Computed values

1. Rb8SnGeS8 [F-43m]: PET-OMat-S (machine-learned potential) cell volume per atom 34.8 Å^3/atom
2. NaCoOTe [R3m], (11-20) surface, 6.5 Å film: SevenNet-l3i5 (machine-learned potential) (remark: doubtful: the cells may differ in a second way, such as a distortion that only some of them made, so their differences needn't come from the stated change) γ_surf -0.07 J m-2
3. InGaS3 [Cm], Ti-for-Ga substitution (TiGa), 16.7% Ti: DFT-PBE net spin magnetization integrated over the cell 0.992 μB, maximum local spin moment 0.609 μB
4. W3SiGe5 [Fmm2]: DFT-PBE average nearest-neighbor distance around Ge (CN = 10) 2.730 Å
5. Suzuki phase Na6MnCl8, neutral missing Na atom (VNa), 30-atom cell, from the pure elements: DFT-PBEsol formation energy E_f 3.17 eV
6. CsAuBr3 perovskite [I4/mmm], (100) slab, 7.9 Å film: revTPSS EA 4.94 eV
7. Pt2Mo-type VNi2, (100) slab, 7.5 Å film: DFT (LDA) electron work function 4.65 eV
8. TiNbSi4 [F222], (110) slab, 6.3 Å film: DFT-PBE electronic density of states near the Fermi level (within about 0.2 eV) 0.626 states/eV per atom
9. HgZn2SeTe2 [Imm2], (100) slab, 8.6 Å film: DFT-PBEsol mean NN distance 2.542 Å, vertical distance between the film's topmost and bottommost nuclei 6.939 Å, minimum atomic pair distance r_min 2.389 Å
10. W2Mo2SeS3Te4, sheet: DFT-r2SCAN mean NN distance 2.526 Å, thickness excluding van der Waals radii 3.525 Å, a-axis length 6.768 Å, b-axis lattice constant 11.73 Å, average nearest-neighbor distance around S (CN = 3) 2.430 Å, average nearest-neighbor distance around Se (CN = 3) 2.565 Å
11. ZrWCB [R3m], neutral W self-interstitial (W(i)), 28-atom cell, from the pure elements: PET-OMat-S (machine-learned potential) formation energy E_f 7.84 eV
12. Ta2O5 (tantalum pentoxide) [Pmmn], (010) slab, 6.5 Å film: vdW-DF theoretical lowest direct bandgap 3.021 eV; vs lab value: bulk Ta2O5 (Amm2): band gap = 4.0 eV (powder, diffuse reflectance)
13. Cd3ZnS4 [P3m1], Sb substituting for Zn, under -2.4% of biaxial strain in the (0001) plane (on the ordered crystal's own axes), 1 in 4: DFT (LDA) a-axis length 3.875 Å, c lattice constant 13.68 Å, average distance from the impurity site to the 4 nearest atoms 2.689 Å, lattice volume change on a per-atom basis 1.413 %
14. Co2B (dicobalt boride) [I4/mcm], (101) slab, 8.1 Å film: MACE-MPA-0 (machine-learned potential) γ_surf 2.72 J m-2
15. BaAl4 [I4/mmm], (100) slab, 4.5 Å film: DFT-PBEsol (remark: doubtful) electronic density of states near the Fermi level (within about 0.2 eV) 0.712 states/eV per atom
16. LuFeGaO4 [Cm]: DFT-PBE a-axis length 5.927 Å, b-axis lattice constant 3.421 Å, c lattice constant 8.743 Å, crystallographic density Dx 7.009 g/cm³, mean NN distance 2.006 Å, average nearest-neighbor distance around Ga (CN = 5) 1.972 Å
17. rock-salt cesium iodide, (110) slab, 5.4 Å film: SCAN EA 1.12 eV; vs lab value: CsI (Pm-3m): electron affinity = 0.1 eV
18. rock-salt ZrN [Fm-3m], B substituting for N, 1 in 16: DFT-r2SCAN a-axis length 4.605 Å, average distance from the impurity site to the 6 nearest atoms 2.301 Å, lattice volume change on a per-atom basis 1.244 %
19. GeSiO4 [P21], (001) slab, 14.1 Å film: DFT-r2SCAN mean NN distance 1.640 Å, vertical distance between the film's topmost and bottommost nuclei 13.46 Å, minimum atomic pair distance r_min 1.611 Å
20. TlInV2O6 [R3]: PET-OMat-S (machine-learned potential) cell volume per atom 25.4 Å^3/atom
21. BN [Fmm2], sheet, 2 layers: HSE06@PBE theoretical band-gap energy 5.44 eV; vs lab value: BN (hexagonal, P63/mmc): band gap = 5.9 eV (monolayer, 298 K, approximate value)
22. TaNbC2 [R-3m], neutral missing Nb atom (VNb), 28-atom cell, from the pure elements: DFT (LDA) formation energy E_f 4.64 eV
23. MgSnO2 [Pm]: PBE+D3(BJ) theoretical largest energy gap near the Fermi level 1.957 eV, theoretical energy separation between the highest filled and lowest empty states 1.957 eV
24. CeNi2As2 [I4/mmm], (100) surface, 8.0 Å film: DFT-PBEsol γ_surf 1.44 J m-2
25. CoCu2 [C2/m], (100) slab, 12.2 Å film: DFT-PBEsol mean NN distance 2.454 Å, vertical distance between the film's topmost and bottommost nuclei 10.28 Å, minimum atomic pair distance r_min 2.374 Å
26. LaBC [I4mm], neutral missing C atom (VC), 24-atom cell, from the pure elements: optB88-vdW (remark: doubtful: it includes the strain energy of another functional's geometry) formation energy E_f 1.04 eV
27. InI (indium(I) iodide) [Cmcm], (100) slab, 4.7 Å film: DFT-r2SCAN EA 3.22 eV
28. CdHg2Te3 [Imm2], (010) surface, 6.9 Å film: revPBE+D3(BJ) ionisation energy 4.85 eV
29. WRu [R-3m], (11-20) slab, 8.3 Å film: DFT-PBEsol γ_surf 3.04 J m-2
30. CeAgZnAs2 [P3m1]: DFT-PBE cell volume per atom 22.4 Å^3/atom
31. HfTaNbN3 [Cm]: DFT-PBE a-axis length 12.27 Å, b-axis lattice constant 3.029 Å, c lattice constant 7.644 Å, crystallographic density Dx 12.40 g/cm³, mean NN distance 2.207 Å, conventional unit cell angle β 111.3 °
32. PtSnS [P213], (001) surface, 6.1 Å film: MACE-MPA-0+D3(BJ) (machine-learned potential) γ_surf 0.80 J m-2